Calculated properties

## FePt2Ni (P4/mmm), biaxially strained by +2% in the (110) plane
EAM (force field) results
volume per atom: 13.0 Å^3/atom

## BiSbS3, 2D sheet
HSE06@PBE results
electron affinity (EA): 4.87 eV

## HfMoCo2Si2 (Pmc21), biaxially strained by -0.75% in the (001) plane
PBE results
a: 3.660 Å
cell length b: 6.995 Å
c-axis length: 6.255 Å
density ρ: 9.300 g/cc
avg. NN distance r_NN: 2.389 Å
shortest bond length from Si to its first coordination sphere: 2.236 Å

## Fe5Co2Ni3 (P2/m)
MEAM (force field) results
K_0: 202 GPa

## ZrTi3O8 (C2/m), at a pressure of 6 GPa
GFN1-xTB (tight binding) results
volume per atom: 9.4 Å^3/atom

## HfSi2 (Fddd)
LDA results
volume per atom: 15.5 Å^3/atom
observed: HfSi2 (Cmcm): volume = 16.23 Å³/atom (diffraction)

## MgO (R-3m)
PBE results
formation energy: -2.67 eV atom⁻¹
observed: MgO (Fm-3m): formation enthalpy = -601.7 kJ/mol (298 K, coarse-crystalline)

## Ge2SbGaTe5 (P3m1)
LDA results
volume per atom: 27.0 Å^3/atom

## Sr4AlNbO8 (C2/m)
r2SCAN results
volume per atom: 13.7 Å^3/atom

## LiBaP (P-62m)
PBE+D3(BJ) results
lowest q = 0 optical phonon frequency ν_opt (minus sign if imaginary): 77.06 cm⁻¹

## Zn2SSe (P3m1), biaxially strained by -0.8% in the (0001) plane
r2SCAN results
computed E_g^dir: 2.058 eV

## WReS4 (P-6m2)
r²SCAN+D3(BJ) results
density of states within about 0.2 eV of the Fermi energy: 0.580 states/eV per atom